At the DFT (PBE) level, ZrTa2NbN4 [P3m1] shows a lattice constant a of 3.225 Å, a lattice constant c of 12.11 Å, a density of 9.164 g/cm³ and a mean distance to the nearest neighbour of 2.013 Å.
At the rev-vdW-DF2 level, WMoSe3Te [P3m1] (-2.25% [11-20] uniaxial strain) shows a lattice constant a of 3.353 Å, a lattice constant c of 13.35 Å, a density of 8.347 g/cm³, a mean distance to the nearest neighbour of 2.568 Å, a shortest distance from Te to its first shell of neighbours of 2.712 Å and a longest distance from Te to its first shell of neighbours of 2.727 Å.
At the DFT (PBE) level, MgCdS2 [P3m1] (+1.5% [11-20] uniaxial strain) shows a lattice constant a of 4.112 Å, a lattice constant c of 6.638 Å, a density of 3.394 g/cm³, a mean distance to the nearest neighbour of 2.494 Å, a shortest distance from S to its first shell of neighbours of 2.472 Å and a longest distance from S to its first shell of neighbours of 2.563 Å.
According to DFT (PBEsol), MnP-type FeAs [Pnma] ((001) biaxial strain, ε = -1.5%) has a lattice constant a of 5.302 Å, a lattice constant b of 3.171 Å, a lattice constant c of 6.036 Å, a density of 8.559 g/cm³, a mean distance to the nearest neighbour of 2.294 Å and a shortest distance from Fe to its first shell of neighbours of 2.294 Å. When FeAs (MnP-type orthorhombic, Pnma) is measured, a = 5.443, b = 3.374, c = 6.028 Å (Pnma setting, Guinier X-ray powder diffraction, on the paper's own axes). When unstrained FeAs (Pnma) is measured, the density is 7.85 g/cm³ (300 K).
According to DFT (PBE), Ge5SiN8 [I-4] has a lattice constant a of 6.830 Å, a lattice constant c of 6.768 Å, a density of 5.294 g/cm³, a mean distance to the nearest neighbour of 1.819 Å, a shortest distance from Si to its first shell of neighbours of 1.765 Å and a longest distance from Si to its first shell of neighbours of 1.765 Å.
According to DFT (PBEsol), orthorhombic Ca2Si (-2% [010] uniaxial strain) has a lattice constant a of 7.524 Å, a lattice constant b of 4.694 Å, a lattice constant c of 9.002 Å, a density of 2.261 g/cm³, a mean distance to the nearest neighbour of 3.003 Å and a shortest distance from Ca to its first shell of neighbours of 2.944 Å. Measurements on Ca2Si (Pnma) find a = 7.691, b = 4.817, c = 9.048 Å (powder, diffraction, on the paper's own axes). Measurements on unstrained Ca2Si (PbCl2 type, Pnma) find a density of 2.17 g/cm³.
At the r2SCAN meta-GGA level, In2AlNAs2 [Imm2] shows a lattice constant a of 3.829 Å, a lattice constant b of 4.046 Å, a lattice constant c of 16.42 Å, a density of 5.490 g/cm³, a mean distance to the nearest neighbour of 2.330 Å and a shortest distance from In to its first shell of neighbours of 2.295 Å.
According to r2SCAN meta-GGA, SnSi5 [P21/m] ((001) biaxial strain, ε = -2%) has a lattice constant a of 5.512 Å, a lattice constant b of 3.891 Å, a lattice constant c of 12.07 Å, a density of 3.324 g/cm³, a mean distance to the nearest neighbour of 2.370 Å and a shortest distance from Si to its first shell of neighbours of 2.331 Å.
According to rev-vdW-DF2, WMoTe4 [P-6m2] ((0001) biaxial strain, ε = -1.6%) has a lattice constant a of 3.478 Å, a lattice constant c of 14.21 Å, a density of 8.816 g/cm³, a mean distance to the nearest neighbour of 2.725 Å, a shortest distance from W to its first shell of neighbours of 2.728 Å and a longest distance from W to its first shell of neighbours of 2.728 Å.
At the DFT (PBEsol) level, HgZn2Sn [F-43m] (under an applied pressure of 2 GPa) shows a lattice constant a of 6.802 Å, a density of 9.499 g/cm³, a mean distance to the nearest neighbour of 2.945 Å, a shortest distance from Zn to its first shell of neighbours of 2.945 Å, a longest distance from Zn to its first shell of neighbours of 2.945 Å and a change in volume of -2.978 %.
According to DFT (PBE), Ba2TiSnO6 [P4/mmm] ((001) biaxial strain, ε = -3%) has a lattice constant a of 5.620 Å, a lattice constant c of 4.217 Å, a density of 6.699 g/cm³, a mean distance to the nearest neighbour of 2.154 Å, a shortest distance from O to its first shell of neighbours of 1.932 Å and a longest distance from O to its first shell of neighbours of 2.108 Å.
At the DFT (PBE) level, MnPdPtNi [Pmmm] (under an applied pressure of 8 GPa) shows a lattice constant a of 3.658 Å, a lattice constant b of 3.803 Å, a lattice constant c of 3.835 Å, a density of 12.92 g/cm³, a mean distance to the nearest neighbour of 2.639 Å and a shortest distance from Pt to its first shell of neighbours of 2.639 Å.
According to PBE+U, CsCo2F5 [Imma] has a lattice constant a of 6.726 Å, a lattice constant b of 7.600 Å and a lattice constant c of 10.70 Å.
According to DFT (PBE), fluoroperovskite CsCaF3 has a lattice constant a of 4.583 Å, a density of 3.966 g/cm³, a mean distance to the nearest neighbour of 2.482 Å, a shortest distance from F to its first shell of neighbours of 2.292 Å and a longest distance from F to its first shell of neighbours of 2.292 Å. Measurements on it find a = 4.522 Å (perovskite, cubic or pseudocubic cell).
At the DFT (PBEsol) level, TiSi3O8 [Cmmm] (-0.8% biaxial strain in the (100) plane) shows a lattice constant a of 6.048 Å, a lattice constant b of 6.072 Å, a lattice constant c of 5.475 Å, a density of 4.296 g/cm³, a mean distance to the nearest neighbour of 1.786 Å and a shortest distance from Ti to its first shell of neighbours of 1.902 Å.
According to DFT (PBE), Hg3ZnCdSeTe4 [Cm] has a lattice constant a of 23.75 Å, a lattice constant b of 4.573 Å, a lattice constant c of 6.479 Å, a density of 6.712 g/cm³, a mean distance to the nearest neighbour of 2.735 Å and a β of the conventional cell of 105.8 °.